{"formula": "W4Ru", "sg": "I4/m", "xc": "r2SCAN meta-GGA", "density [g/cm³]": 17.89, "mean distance to the nearest neighbour [Å]": 2.694, "lattice constant a [Å]": 7.040, "lattice constant c [Å]": 3.132, "mean distance from the Ru site to its 14 nearest neighbours [Å]": 2.907}
{"formula": "cobalt monosilicide", "sg": "#12", "lab value": "CoSi (FeSi type, P213): density 6.592 g/cm³ (X-ray)", "xc": "r2SCAN meta-GGA", "density [g/cm³]": 6.064, "mean distance to the nearest neighbour [Å]": 2.256, "lattice constant a [Å]": 6.469, "lattice constant b [Å]": 3.733, "lattice constant c [Å]": 4.498, "β of the conventional cell [°]": 118.7}
{"formula": "AsBrCaMg", "sg": "#129", "xc": "r2SCAN meta-GGA", "density [g/cm³]": 3.626, "mean distance to the nearest neighbour [Å]": 2.812, "lattice constant a [Å]": 4.597, "lattice constant c [Å]": 9.502, "mean distance from the Ca site to its 4 nearest neighbours [Å]": 2.917}
{"formula": "Zr4PtGe", "sg": "I422", "xc": "r2SCAN meta-GGA", "density [g/cm³]": 8.669, "mean distance to the nearest neighbour [Å]": 2.827, "lattice constant a [Å]": 6.597, "lattice constant c [Å]": 5.568, "mean distance from the Pt site to its 10 nearest neighbours [Å]": 2.835}
{"formula": "Cd4SSe2Te", "sg": "#121", "xc": "r2SCAN meta-GGA", "density [g/cm³]": 5.420, "mean distance to the nearest neighbour [Å]": 2.616, "lattice constant a [Å]": 6.178, "lattice constant c [Å]": 12.32, "mean distance from the Cd site to its 4 nearest neighbours [Å]": 2.675}
{"formula": "AlAsGa3P3", "sg": "#25", "xc": "HSE06 hybrid DFT", "density [g/cm³]": 3.988, "mean distance to the nearest neighbour [Å]": 2.377, "lattice constant a [Å]": 3.905, "lattice constant b [Å]": 7.813, "lattice constant c [Å]": 5.514, "mean distance from P to its 4 nearest neighbours [Å]": 2.375}
{"formula": "zircon-type scandium orthovanadate", "sg": "#141", "lab value": "density 3600 kg/m³, or 3.6 g/cm³, a = 6.779, c = 6.132 Å (powder X-ray diffraction)", "xc": "r2SCAN meta-GGA", "density [g/cm³]": 3.748, "mean distance to the nearest neighbour [Å]": 1.778, "lattice constant a [Å]": 6.798, "lattice constant c [Å]": 6.132, "mean distance from the Sc site to its 8 nearest neighbours [Å]": 2.251}
{"formula": "Cd2CuMgSe4", "sg": "#121", "xc": "r2SCAN meta-GGA", "density [g/cm³]": 5.029, "mean distance to the nearest neighbour [Å]": 2.487, "lattice constant a [Å]": 5.940, "lattice constant c [Å]": 11.76, "mean distance from Cd to its 4 nearest neighbours [Å]": 2.640}
{"formula": "Al2MgSrZn", "sg": "#44", "xc": "r2SCAN meta-GGA", "density [g/cm³]": 3.377, "mean distance to the nearest neighbour [Å]": 2.788, "lattice constant a [Å]": 4.410, "lattice constant b [Å]": 4.459, "lattice constant c [Å]": 11.56, "mean distance from the Zn site to its 5 nearest neighbours [Å]": 2.686}
{"formula": "TiW3", "sg": "Immm", "xc": "r2SCAN meta-GGA", "density [g/cm³]": 15.71, "mean distance to the nearest neighbour [Å]": 2.714, "lattice constant a [Å]": 3.160, "lattice constant b [Å]": 4.440, "lattice constant c [Å]": 9.033, "mean distance from the Ti site to its 8 nearest neighbours [Å]": 2.764}
{"formula": "SiTeY2", "sg": "#141", "xc": "r2SCAN meta-GGA", "density [g/cm³]": 5.027, "mean distance to the nearest neighbour [Å]": 2.899, "lattice constant a [Å]": 6.029, "lattice constant c [Å]": 12.12, "mean distance from the Te site to its 6 nearest neighbours [Å]": 3.080}
{"formula": "silver monobromide", "sg": "#136", "lab value": "AgBr (rock-salt, Fm-3m): density 6.473 g/cm³", "xc": "GGA-PBEsol", "density [g/cm³]": 5.136, "mean distance to the nearest neighbour [Å]": 2.625, "lattice constant a [Å]": 7.421, "lattice constant c [Å]": 4.410, "mean distance from Br to its 4 nearest neighbours [Å]": 2.665}
{"formula": "tetragonal PbTiO3", "sg": "P4mm", "case": "-2.4% uniaxial strain along [100]", "lab value": "unstrained PbTiO3 (tetragonal, P4mm): density 7.999 g/cm³ (single crystal)", "xc": "r2SCAN meta-GGA", "density [g/cm³]": 7.593, "mean distance to the nearest neighbour [Å]": 1.985, "shortest distance from Pb to its first shell of neighbours [Å]": 2.479, "longest distance from Pb to its first shell of neighbours [Å]": 2.797, "mean transverse strain [%]": 2.103}
{"formula": "Ac2Lu2S3Te3", "sg": "#8", "xc": "HSE06 hybrid DFT", "density [g/cm³]": 7.214, "mean distance to the nearest neighbour [Å]": 2.861, "lattice constant a [Å]": 13.43, "lattice constant b [Å]": 4.182, "lattice constant c [Å]": 10.52, "β of the conventional cell [°]": 91.81}
{"formula": "K2TiCl6", "sg": "P-3m1", "lab value": "K2TiCl6 (Fm-3m): density 2.4 g/cm³ (298 K)", "xc": "r2SCAN meta-GGA", "density [g/cm³]": 2.389, "mean distance to the nearest neighbour [Å]": 2.580, "lattice constant a [Å]": 6.856, "lattice constant c [Å]": 5.784, "mean distance from the K site to its 12 nearest neighbours [Å]": 3.482}
{"formula": "Bi2La", "sg": "#62", "xc": "GGA-PBEsol", "density [g/cm³]": 9.993, "mean distance to the nearest neighbour [Å]": 3.294, "lattice constant a [Å]": 6.939, "lattice constant b [Å]": 4.812, "lattice constant c [Å]": 11.09, "mean distance from the Bi site to its first shell of neighbours [Å]": 3.302}
{"formula": "Au2Cu9Pd", "sg": "#164", "xc": "r2SCAN meta-GGA", "density [g/cm³]": 11.60, "mean distance to the nearest neighbour [Å]": 2.610, "lattice constant a [Å]": 5.249, "lattice constant c [Å]": 6.434, "mean distance from the Pd site to its 12 nearest neighbours [Å]": 2.615}
{"formula": "ordered Cd0.5Zn0.5Te", "sg": "#160", "xc": "r2SCAN meta-GGA", "density [g/cm³]": 5.646, "mean distance to the nearest neighbour [Å]": 2.712, "lattice constant a [Å]": 4.470, "lattice constant c [Å]": 44.17, "mean distance from the Te site to its 4 nearest neighbours [Å]": 2.747}
{"formula": "CrRh3", "sg": "#221", "xc": "r2SCAN meta-GGA", "density [g/cm³]": 11.03, "mean distance to the nearest neighbour [Å]": 2.678, "lattice constant a [Å]": 3.787, "mean distance from the Rh site to its 12 nearest neighbours [Å]": 2.678}
{"formula": "Ag2InSb", "sg": "#47", "xc": "GGA-PBEsol", "density [g/cm³]": 8.440, "mean distance to the nearest neighbour [Å]": 2.888, "lattice constant a [Å]": 3.171, "lattice constant b [Å]": 4.828, "lattice constant c [Å]": 5.812, "mean distance from the Ag site to its 6 nearest neighbours [Å]": 2.894}
{"formula": "Ca4As2HI", "sg": "R-3m", "xc": "r2SCAN meta-GGA", "density [g/cm³]": 3.411, "mean distance to the nearest neighbour [Å]": 2.939, "lattice constant a [Å]": 4.348, "lattice constant c [Å]": 39.09, "mean distance from the As site to its 6 nearest neighbours [Å]": 2.893}
{"formula": "LuInW2O8", "sg": "P-3m1", "xc": "HSE06 hybrid DFT", "density [g/cm³]": 5.525, "mean distance to the nearest neighbour [Å]": 1.906, "lattice constant a [Å]": 5.971, "lattice constant c [Å]": 7.646, "mean distance from the Lu site to its 6 nearest neighbours [Å]": 2.205}
{"formula": "α-nickel sulphide", "lab value": "density 5.5 g/cm³ (NiAs type), a = 3.45, c = 5.37 Å (NiAs type, 0 K, low-temperature antiferromagnetic phase, at absolute zero)", "xc": "GGA-PBEsol", "density [g/cm³]": 5.914, "mean distance to the nearest neighbour [Å]": 2.340, "lattice constant a [Å]": 3.405, "lattice constant c [Å]": 5.075, "mean distance from the Ni site to its 6 nearest neighbours [Å]": 2.340}
{"formula": "LaLuS2", "sg": "#160", "xc": "r2SCAN meta-GGA", "density [g/cm³]": 6.900, "mean distance to the nearest neighbour [Å]": 2.744, "lattice constant a [Å]": 3.885, "lattice constant c [Å]": 20.87, "mean distance from the Lu site to its 6 nearest neighbours [Å]": 2.704}
{"formula": "Al4As3In2N3", "sg": "#156", "xc": "r2SCAN meta-GGA", "density [g/cm³]": 4.659, "mean distance to the nearest neighbour [Å]": 2.139, "lattice constant a [Å]": 3.701, "lattice constant c [Å]": 18.16, "mean distance from the As site to its 4 nearest neighbours [Å]": 2.397}
{"formula": "Co3GeY2", "sg": "#166", "xc": "r2SCAN meta-GGA", "density [g/cm³]": 7.642, "mean distance to the nearest neighbour [Å]": 2.597, "lattice constant a [Å]": 5.246, "mean distance from Co to its 12 nearest neighbours [Å]": 2.764}
{"formula": "Hf4PtZn", "sg": "#65", "xc": "r2SCAN meta-GGA", "density [g/cm³]": 13.88, "mean distance to the nearest neighbour [Å]": 2.888, "lattice constant a [Å]": 4.524, "lattice constant b [Å]": 11.37, "lattice constant c [Å]": 4.533, "mean distance from the Pt site to its 12 nearest neighbours [Å]": 2.995}
{"formula": "InGa4As5", "sg": "I-4m2", "xc": "r2SCAN meta-GGA", "density [g/cm³]": 5.352, "mean distance to the nearest neighbour [Å]": 2.478, "lattice constant a [Å]": 4.066, "lattice constant c [Å]": 28.84, "mean distance from the As site to its 4 nearest neighbours [Å]": 2.494}
{"formula": "AgSn2Ti6", "sg": "#189", "xc": "r2SCAN meta-GGA", "density [g/cm³]": 6.354, "mean distance to the nearest neighbour [Å]": 2.741, "lattice constant a [Å]": 7.569, "lattice constant c [Å]": 3.332, "mean distance from the Ag site to its 6 nearest neighbours [Å]": 2.616}
{"formula": "CsSSnTe2", "sg": "#1", "xc": "GGA-PBEsol", "density [g/cm³]": 4.818, "mean distance to the nearest neighbour [Å]": 2.739, "lattice constant a [Å]": 7.630, "lattice constant b [Å]": 7.754, "lattice constant c [Å]": 7.874, "mean distance from S to its nearest neighbour [Å]": 2.435}
{"formula": "BeMg4SSe4", "sg": "#160", "xc": "r2SCAN meta-GGA", "density [g/cm³]": 3.182, "mean distance to the nearest neighbour [Å]": 2.433, "lattice constant a [Å]": 4.045, "lattice constant c [Å]": 50.17, "mean distance from the Mg site to its 4 nearest neighbours [Å]": 2.519}
{"formula": "Ga4AlInAs2Sb4", "sg": "C2", "xc": "r2SCAN meta-GGA", "density [g/cm³]": 5.273, "mean distance to the nearest neighbour [Å]": 2.586, "lattice constant a [Å]": 6.058, "lattice constant b [Å]": 18.15, "lattice constant c [Å]": 6.057, "β of the conventional cell [°]": 90.05}